First-principles data

NbC (space group P63/mmc) by DFT (PBEsol) → formation energy per atom -0.54 eV atom⁻¹; vs experimental value: NbC (NaCl type, Fm-3m): formation enthalpy = -33 kcal/mol, or -0.716 eV/atom (298 K)
CdMn4VO8 (space group #5) by PBE+U → atomic volume 12.5 Å³ per atom
AsNbTe4, two-dimensional (2D) nanosheet by RPBE+SOC → density of states N(E) averaged over approximately EF ± 0.2 eV 0.463 states/eV per atom
hexagonal indium nitride by DFT (PBEsol) → atomic volume 15.5 Å³ per atom; vs experimental value: volume = 15.39 Å³/atom (diffraction)